Computed values

Crystal, Space group, observed, Functional, Result
Ba2NiRuTe6, P-1, -, r2SCAN, density 6.19 g/cm^3; decomposition energy ΔEd (compound minus competing phases) 133 meV per atom; atomization energy per atom 3.77 eV atom⁻¹; total DOS at the Fermi energy 0.23 per eV per atom
orthorhombic copper(II) oxysulfate, No. 70, "CuS0.5O2.5 (alloy, C2/m): saturation moment per atom 0.0575 μB (along b, 1.5 K, neutron diffraction)", r²SCAN+U, total magnetic moment per atom 0.0 Bohr magnetons per atom